When orthorhombic SnPbGe₂ (Pmc2₁) (+1.6% (001) biaxial strain, out-of-plane dimension fixed) is calculated with AM05+SOC, the average DOS within approximately ±0.2 eV of the Fermi level is 0.097 states/eV per atom.
When orthorhombic BrF₅ (Cmc2₁) is calculated with HSE06+D3(BJ) (remark: without LO-TO splitting), the highest Γ-point phonon frequency is 713 cm⁻¹.
We ran WC on zinc-blende BeS (F4̄3m) ((111) biaxial strain, ε = -0.5%) and found that its atomic volume is 14 Å³ per atom.
We ran GGA-PBEsol on monoclinic ordered CsK₀.₅Rb₀.₅PtC₂ (Cm) ((010) biaxial strain, ε = -2%) (remark: without LO-TO splitting) and found that its highest Γ-point phonon frequency is 1881 cm⁻¹.
When tetragonal Ta₈Ag (I4/mmm) is calculated with HSE, the atomic volume is 18 Å³ per atom.
When monoclinic Sc₄Ga₅Si₃ (Cm) is calculated with r²SCAN (remark: doubtful: the cell and its end members may not have kept one structure), the alloy formation enthalpy from the Cmcm parent compounds ScSi₂ and ScGa₂ is 40.10 meV/atom.
When tetragonal SrCuCl₄ (I4/mcm) is calculated with SevenNet-l3i5 (machine-learned potential) (remark: not the ground state), the stiffness matrix element C44 is 8.08 GPa, the Poisson's ratio (Voigt–Reuss–Hill average) is 0.352, the polycrystalline longitudinal sound velocity is 3.914 km s⁻¹, the polycrystalline transverse sound velocity is 1.868 km s⁻¹ and the Debye temperature (elastic) is 212.4 K.
When KBaP (F-43m) is calculated with SCAN, the atomic volume is 37 Å³ per atom.
When hexagonal NaBeBi (P6₃/mmc) is calculated with GGA-PBEsol, the stiffness matrix element C13 is 7.97 GPa, the stiffness matrix element C33 is 32.94 GPa, the stiffness matrix element C44 is 11.47 GPa, the Poisson's ratio (Voigt–Reuss–Hill average) is 0.217, the polycrystalline longitudinal sound velocity is 3.349 km s⁻¹ and the polycrystalline transverse sound velocity is 2.014 km s⁻¹.
We ran SevenNet-0 (machine-learned potential) on tetragonal SrCu₂SiS₄ (I4̄2m) and found that its E_f is -0.9 eV per atom.
As measured, Mg0.25Zn0.75O (alloy, P63mc) has a band gap of 3.83 eV (film, optical absorption). When tetragonal ordered Mg₀.₂₅Zn₀.₇₅O (P4̄m2) (+3% (001) biaxial strain, out-of-plane dimension fixed) is calculated with r²SCAN, the calculated Eg is 1.6 eV.
When trigonal LiAuTe₂ (P3m1) is calculated with GGA-PBEsol, the stiffness matrix element C44 is 1.17 GPa, the free-carrier plasma energy averaged over all directions is 4.355 eV, the intraband plasma frequency ωp (E ∥ ab) is 5.279 eV, the c-axis unscreened plasma energy is 1.069 eV, the direction-averaged ρλ is 16.98 10⁻¹⁶ Ω m² and the (ρλ)_ab is 11.55 10⁻¹⁶ Ω m².